First-principles data

CdAl$_{2}$SiAs$_{4}$ [I$\bar{4}$2m, tetragonal] was studied in r²SCAN, of the electrons alone, at long wavelengths, where its birefringence equals 0.019 and its index of refraction equals 3.095.
PbBi$_{2}$Po$_{2}$Te$_{2}$ [R$\bar{3}$m, rhombohedral] was studied in r²SCAN, of the electrons alone, at long wavelengths, where its birefringence equals 0.754 and its index of refraction equals 5.749.
NaMgF3 [Pm-3m] was studied in HSE06, of the electrons alone, at long wavelengths, where its birefringence equals 0.000 and its index of refraction equals 1.350. Experimentally, NaMgF3 (Pnma) has a refractive index of 1.364 (at 589 nm, 298 K, mean refractive index in sodium light). Experimentally, NaMgF3 (neighborite, Pnma) has a size of the birefringence of 0.003 (at 589 nm).
Pb2SnF6 [Aem2] was studied in r²SCAN, of the electrons alone, at long wavelengths, where its birefringence equals 0.055 and its index of refraction equals 1.857.
Within r²SCAN, of the electrons alone, at long wavelengths, LiAl$_{2}$Se$_{3}$I [Cm, monoclinic] is found to have a birefringence of 0.082 and an index of refraction of 2.143.
Sr$_{4}$BN$_{3}$F$_{2}$ [R$\bar{3}$m, rhombohedral] was studied in r²SCAN, of the electrons alone, where its birefringence equals 0.058 and its index of refraction equals 1.906.
Within r²SCAN, of the electrons alone, at long wavelengths, LiCuSb2S4 [P21/m] is found to have a birefringence of 0.385 and an index of refraction of 3.099.
TlLuSe$_{2}$ [R$\bar{3}$m, rhombohedral] was studied in r²SCAN, of the electrons alone, at long wavelengths, where its birefringence equals 0.157 and its index of refraction equals 2.750.